DFT results

PBE+D3 run on L12 FeNi3 [Pm-3m] finished: V/N = 10.8 Å^3/atom; vs experiment: volume = 11.14 Å³/atom (diffraction)
LDA run on 1:2 ordered perovskite barium magnesium niobate finished: ε_s = 35.4; vs experiment: static permittivity = 32 (perovskite, ceramic, at about 10 GHz)
r2SCANh run on fluorite-type AuIn₂ finished: B_0 = 70 GPa
rev-vdW-DF2 run on Sc₅Sn₃ [P6₃/mcm] finished: a-axis length = 8.391 Å, c = 6.046 Å; vs experiment: a = 8.35, c = 6.055 Å (diffraction)
BLYP run on Ti₂Ga [P6₃/mmc] finished: formation enthalpy = -0.32 eV per atom; vs experiment: formation enthalpy = -117 kJ/mol (give or take 0.015, by high-temperature direct synthesis calorimetry)
vdW-DF-cx run on corundum-type vanadium sesquioxide [R3̄c] finished: net spin moment = 0.44 μB/atom
HSE06 run on argyrodite-type Ag₇AsS₆ finished: V/N = 20.7 Å^3/atom; vs experiment: volume = 20.52 Å³/atom (diffraction)
vdW-DF2 run on rock-salt RbBr [Fm-3m] finished: B_0 = 14 GPa; vs experiment: bulk modulus = 16 GPa (4.2 K)
rVV10 run on dhcp lanthanum [P6₃/mmc] finished: B_0 = 28 GPa; vs experiment: bulk modulus = 28 GPa (293 K, adiabatic)
revPBE run on wurtzite magnesium telluride [P6₃mc] finished: a-axis length = 4.650 Å, c = 7.563 Å; vs experiment: a = 4.52, c = 7.33 Å (wurtzite)
HSEsol run on beta-brass (CuZn) [Pm-3m] finished: θ_D = 322 K; vs experiment: Debye temperature = 252 K (β' (CsCl type), Debye model fit to second-order Doppler shift, Mössbauer second-order Doppler shift)
PBE run on B2 YAg finished: V/N = 24.2 Å^3/atom; vs experiment: volume = 23.70 Å³/atom (diffraction)
HISS run on silver phosphate [P4̄3n], on the r2SCAN structure finished: calculated lowest direct bandgap = 2.78 eV
r2SCAN+rVV10 run on iron pyroborate [P1̄] finished: site-resolved spin magnetic moment of Fe = 3.38 Bohr magnetons
revPBE run on Cs₂CuNbSe₄ [Fddd] finished: formation enthalpy = -0.99 eV per atom
rVV10 run on hafnium indium carbide MAX phase finished: formation enthalpy = -0.63 eV per atom
BLYP run on Cu6Sn5 [C2/c] finished: B_0 = 60 GPa; vs experiment: bulk modulus = 84.4 GPa (ultrasonic pulse-echo)
r2SCAN+U run on BaHo2CuO5 [Pnma] finished: V/N = 13.5 Å^3/atom; vs experiment: volume = 13.67 Å³/atom (diffraction)
HSE06 with spin-orbit coupling run on Li2CdGeS4 [Pmn21], on the r2SCAN structure finished: calculated bandgap = 3.45 eV; vs experiment: band gap = 3.15 eV
BLYP run on ytterbium phosphide [Fm3̄m] finished: V/N = 23.6 Å^3/atom; vs experiment: volume = 21.39 Å³/atom (diffraction)
BLYP, Reuss's bound, as under hydrostatic pressure run on potassium magnesium carbonate [R3̄m] finished: B_0 = 38 GPa; vs experiment: bulk modulus = 57 GPa (single crystal, synchrotron single-crystal XRD in a diamond-anvil cell)
B3LYP run on cubic perovskite lithium barium fluoride finished: ε_s = 17.1; vs experiment: static permittivity = 11.71 (cubic)
optB86b-vdW run on VCo₃ [P6₃/mmc] finished: a-axis length = 4.937 Å, c = 12.031 Å; vs experiment: a = 5.032, c = 12.27 Å (diffraction)
RPBE run on EuAuSb [P6₃/mmc] finished: V/N = 28.4 Å^3/atom; vs experiment: volume = 26.70 Å³/atom (diffraction)